| crystal | space group | case | functional | remark | E_f [eV/atom] | experimental value |
|---|---|---|---|---|---|---|
| LiO | P42/mmc | - | AM05 | - | -1.14 | Li2O2 (P63/mmc): formation enthalpy = -634.3 kJ/mol (298.15 K) |
| ScLuIn2O6 | I-42m | - | SCAN | doubtful: it includes the strain energy of another functional's geometry | -2.36 | - |
| ordered Cd0.875Mg0.125Se | P3m1 | - | DFT (PBEsol) | - | -0.64 | - |
| Mo3RuNi2Si3 | P3m1 | - | WC | doubtful: it includes the strain energy of another functional's geometry | -0.05 | - |
| ordered GaAs0.25P0.75 | P-43m | - | revPBE+D3 | - | -0.44 | - |
| ZnSiN2 | R-3m | - | optB88-vdW | - | -0.64 | - |
| MgCdHg2Te4 | Pmm2 | - | r2SCAN meta-GGA | - | -0.49 | - |
| α-PbO2-type GeO2 | - | - | DFT (PBE) | - | -1.56 | GeO2 (phase not stated): formation enthalpy = -580 kJ/mol (298 K) |
| SrAl2TiO6 | P4/mmm | - | DFT (PBEsol) | - | -2.67 | - |
| Ta2Si4C5Ge | P3m1 | - | PET-MAD-S 1.6 (machine-learned potential) | doubtful: it includes the strain energy of another functional's geometry | -0.07 | - |
| Mo4InSe8 | F-43m | - | DFT (PBE) | doubtful: it includes the strain energy of another functional's geometry | -0.52 | - |
| RuO2 | Pa-3 | - | r2SCAN meta-GGA | - | -1.12 | RuO2 (P42/mnm): formation enthalpy = -72.8 kcal/mol (298 K) |
| GeYSbS4 | I-4m2 | - | DFT-LDA | - | -0.93 | - |
| MgReSbBi | I4/mmm | - | DFT (PBE) | doubtful: it includes the strain energy of another functional's geometry | 0.43 | - |
| InSnTe2 | P4/mmm | - | LAK | - | -0.24 | - |
| BiSb3Te6 | - | sheet | DFT (PBEsol) | - | -0.11 | - |
| In2AlP2As | Imm2 | - | DFT-LDA | - | -0.32 | - |
| Zn3Ga2O6 | R3m | - | TPSS | doubtful: it includes the strain energy of another functional's geometry | -1.62 | - |
| Mn2CoNi | Pmmm | - | DFT (PBE) | - | -0.04 | - |
| Zn3SeTe2 | P3m1 | - | DFT (PBEsol) | - | -0.46 | - |
| Sc3In2N5 | I4/mmm | - | r2SCAN meta-GGA | doubtful: it includes the strain energy of another functional's geometry | -1.26 | - |
| GdCoGe | Pnma | - | PBE+U | - | -0.59 | - |
| PbCdSSe | R3m | - | DFT (PBE) | - | -0.51 | - |
| MgZnAs2O7 | C2 | C2 atomic arrangement with 33% mixed pairs | PBE+D4 | doubtful: it includes the strain energy of another functional's geometry | -1.62 | - |
| GeSb2S2Te2 | Imm2 | - | PET-OMat-S (machine-learned potential) | - | -0.06 | - |
| Ti3NiSi8 | Pm-3m | - | BLYP | doubtful: it includes the strain energy of another functional's geometry | 0.04 | - |
| Pb2ZrNbO6 | Pmm2 | - | SevenNet-l3i5 (machine-learned potential) | - | -2.16 | - |
| BaSrHf2O6 | R3m | - | DFT (PBEsol) | doubtful | -3.40 | - |
| LiScMn2O4 | P4/mmm | - | DFT (PBE) | not the ground state | -2.01 | - |
| Zn2SbBr | P3m1 | - | PET-OMat-S (machine-learned potential) | - | -0.28 | - |
| paraelectric LiNbO3 | - | - | DFT (PBE) | doubtful: it includes the strain energy of another functional's geometry | -2.52 | LiNbO3 (rhombohedral, R3c): formation enthalpy = -1342 kJ/mol (powder, 298 K, oxide melt solution calorimetry with thermochemical cycle) |
| rhombohedral BiAlO3 | - | - | r2SCAN meta-GGA | - | -2.26 | - |